formula  symmetry  measured  method  remark  result
chromium(II) orthosilicate  No. 70  a = 5.701, b = 9.585, c = 11.165 Å (diffraction, on the paper's own axes)  revTPSS  -  lattice constant a 5.701 Å; lattice constant b 9.528 Å; lattice constant c 11.121 Å
Zr5Sn3  P63/mcm  formation enthalpy -569.6 kJ/mol (direct synthesis calorimetry)  PET-OMATPES (a learned potential that was trained on r2SCAN), at its own relaxed structure and not DFT's  -  energy of formation -0.6 eV/atom
full-Heusler Ni₂TiSn  -  -  optB86b-vdW  -  net moment 0.0 μB/atom
D-type erbium(III) sulfide  -  band gap 2.58 eV (monoclinic, single crystal)  r²SCAN  4f levels left out  calculated band gap 1.8 eV